Computed values

Task: estimate the DFT-LDA result for a (110) film of Au (about 9 Å thick, with Ag for the outermost Au).
Answer: work function 4.71 eV

Task: estimate the HSE06@PBE result for the (110) surface of LiAsSe2 (C2/m) (21.6 Å film) (remark: doubtful: the cells may differ in a second way, such as a distortion that only some of them made, so their differences needn't come from the stated change).
Answer: calculated smallest direct gap 0.665 eV
When bulk LiAsSe2 (Cc) is measured, the band gap is 1.11 eV (powder).

Task: estimate the PET-OMat-S+D3(BJ) (machine-learned potential) result for an ordered Al₀.₇₅In₀.₂₅P₀.₅Sb₀.₅(010) slab (Cm) (6.3 Å film).
Answer: surface energy 0.82 J/m2

Task: estimate the HSEsol result for a neutral nitrogen antisite on the arsenic site (N(As)) (site 3 of 5) in Ga₃Al₅N₃As₅ (Cm) (32-atom cell) (remark: doubtful: the step to a band edge, which was taken from another method's bands, may not hold here).
Answer: calculated gap between filled and empty levels 0.000 eV

Q: What does GGA-PBEsol give for a substitutional oxygen impurity at the nitrogen site (O(N)) in Cu₂NF (P4̄m2) (1 in 8)?
A: The substitution energy is -2.22 eV.

Task: estimate the HSE06@PBE result for SnGe3Si8 (P1).
Answer: calculated widest gap near the Fermi level 0.717 eV and calculated gap between filled and empty levels 0.717 eV

Task: estimate the GGA-PBEsol result for a Cu₂O(111) slab (Pn3̄m) (4.9 Å film).
Answer: electron affinity 4.50 eV
In experiments on Cu2O (cuprite, Pn-3m), the electron affinity is 3.2 eV.

Q: What does vdW-DF-cx give for a neutral B interstitial in rock-salt ZrN (Fm-3m) (32-atom cell, N-rich) (remark: doubtful: it includes the strain energy of another functional's geometry)?
A: The formation energy is 3.59 eV.

Task: estimate the PET-MAD-S 1.6+D3(BJ) (machine-learned potential) result for tetradymite-type Sb₂SeTe₂.
Answer: volume 31.1 Å³/atom
Experimentally, Sb2SeTe2 (R-3m) has a volume of 30.32 Å³/atom (302 K, diffraction).

Task: estimate the r2SCAN+D4 result for a sheet of CdCl2-type CdBr₂ (2 layers).
Answer: electron affinity 3.90 eV

Q: What does r2SCAN meta-GGA give for a C49-TiSi₂(001) slab (5.3 Å film) (remark: doubtful: it includes the strain energy of another functional's geometry)?
A: The surface energy is 1.78 J/m2.

Q: What does HSE06@PBE give for ordered Mg₀.₂₅Zn₀.₇₅O (Pm3̄m)?
A: The calculated widest gap near the Fermi level is 3.057 eV and the calculated gap between filled and empty levels is 3.057 eV.
Experiment gives Mg0.25Zn0.75O (alloy, P63mc) a band gap of 3.83 eV (film, optical absorption).